First-principles data

## SnTe, 2D form
optB86b-vdW results
ionization potential: 4.19 eV

## HfTiN2 (P-6m2), +1.5% shear strain between [11-20] and [1-100]
PBEsol results
average DOS within approximately ±0.2 eV of the Fermi level: 0.273 states/eV per atom
elastic strain energy: 1.392 meV atom⁻¹
shearing stress: 2.881 GPa

## Ta3NbC4 (Cmmm), uniaxial [010] strain of -3%, laterally clamped
PBE results
average DOS within approximately ±0.2 eV of the Fermi level: 0.327 states/eV per atom
elastic strain energy: 25.80 meV atom⁻¹
applied uniaxial stress (σ > 0 for tension): -26.00 GPa

## ZrTiCrN3 (P3m1)
PBE results
remark: not the ground state
magnetization M: 0.34 μB per atom

## In2TeSe, 2D form, in-plane uniaxial ε = -1%, ⊥ shortest lattice translation
PBEsol results
remark: doubtful
electron affinity: 4.15 eV

## In3AlN4 (C2/m), ε_[010] = +2%, uniaxial
HSE06@PBE results
computed direct band gap: 1.481 eV

## MgZn2O3 (Cm), +2% (010) biaxial strain, out-of-plane dimension fixed
PBE results
computed bandgap: 1.28 eV
lab value: MgZn2O3 (alloy, P63mc): band gap = 3.99 eV (film, optical transmission)

## Co4SiGe3 (R3)
PET-OMat-S (machine-learned potential) results
bulk modulus K: 163 GPa

## NaCl-type LaSe
MS2 results
computed bandgap: 0.00 eV
lab value: band gap = 0 eV (NaCl type, a metal, no gap)

## ReMoS6 (P4/mmm), at 4 GPa
WC results
remark: doubtful
average DOS within approximately ±0.2 eV of the Fermi level: 0.785 states/eV per atom

## TiTaNi4 (F-43m)
MACE-MPA-0 (machine-learned potential) results
lowest optical-branch frequency at the BZ center (negative for an imaginary mode): 56.88 cm⁻¹

## NbTiO4 (Cmmm)
PBE results
cell volume per atom: 11.3 Å3/atom

## TaGe (F-43m)
PBE results
remark: without LO-TO splitting
highest phonon wavenumber at q = 0 (without LO–TO splitting): 234 cm⁻¹

## Ru2B3 (P6_3/mmc), +1% (0001) biaxial strain, out-of-plane dimension fixed
PET-MAD-S 1.6 (machine-learned potential) results
remark: without LO-TO splitting
highest phonon wavenumber at q = 0 (without LO–TO splitting): 712 cm⁻¹

## LiTaO3 (Cmcm)
PW91 results
computed bandgap: 3.69 eV
lab value: LiTaO3 (R3c): band gap = 4.5 eV (UV absorption edge)

## RbPbBr3 (Pm-3m), at 2 gigapascals
HSE06@PBE results
computed bandgap: 1.22 eV

## CsAuCuCl3 (Ama2), ε_[100] = -0.8%, uniaxial
PET-MAD-S 1.6 (machine-learned potential) results
cell volume per atom: 28.7 Å3/atom

## Mo4SSe7 (Pm), under biaxial strain of -1.5% in the (001) plane
LDA results
remark: doubtful
electron band mass: 0.52 m₀

## AlGa2P3 (P3m1), at the lattice parameters of AlGa2As3
HSE06@PBE results
computed bandgap: 1.91 eV

## wurtzite CdSe (P6_3mc), under biaxial strain of +0.8% in the (11-20) plane
PBE+D3(BJ) results
elastic strain energy: 0.758 meV atom⁻¹
average in-plane normal stress (+ tensile, − compressive): 0.531 GPa

## CdZnSSe (Cm)
PET-MAD-S 1.6+D3(BJ) (machine-learned potential) results
cell volume per atom: 23.6 Å3/atom

## Au2In3Ag (R3m)
PET-OMAD-S (machine-learned potential) results
cell volume per atom: 22.4 Å3/atom

## Pb7S4Se3 (R-3m)
PET-OMat-S (machine-learned potential) results
elastic stiffness coefficient c44: 38.59 GPa

## SnTi2CGe2 (P3m1)
PET-MAD-S 1.6 (machine-learned potential) results
remark: doubtful: it includes the strain energy of another functional's geometry
formation enthalpy: 0.22 eV atom⁻¹

## BaSrTi2O6 (P4mm)
SevenNet-l3i5 (machine-learned potential) results
cell volume per atom: 12.9 Å3/atom

## MgZn3S4 (P3m1)
HSEsol results
computed bandgap: 3.48 eV
lab value: Zn0.75Mg0.25S (alloy, P63mc): band gap = 3.95 eV (film, 300 K, optical transmission)

## Hf2NbCN2 (Imm2)
PBE results
crystallographic density D_x: 11.64 g/cm³
average nearest-neighbour interatomic distance: 2.237 angstrom
lattice constant a: 3.205 angstrom
b: 4.527 angstrom
c lattice constant: 9.636 angstrom
avg. NN distance at the Nb site (6 neighbors): 2.278 angstrom

## HfSnSe4 (Pmn2_1), at 20 gigapascals
PBE results
average DOS within approximately ±0.4 eV of the Fermi level: 0.206 states/eV per atom

## GeSi3 (Cmcm), uniaxial [001] strain of +4.5%, laterally clamped
GFN1-xTB (tight binding) results
elastic strain energy: 18.40 meV atom⁻¹
applied uniaxial stress (σ > 0 for tension): 5.428 GPa

## Ti2MnRh (P4/mmm)
RPBE results
Fermi-surface average of v_F: 3.057 10⁵ m/s

## 2H-WSe2 (P63/mmc), -3.6% uniaxial strain along [0001], other dimensions held
MACE-MPA-0+D3(BJ) (machine-learned potential) results
elastic strain energy: 8.704 meV atom⁻¹
applied uniaxial stress (σ > 0 for tension): -4.010 GPa

## Mg2TiGeO6 (R3), under biaxial strain of +1.2% in the (0001) plane
r2SCAN+rVV10 results
computed bandgap: 3.63 eV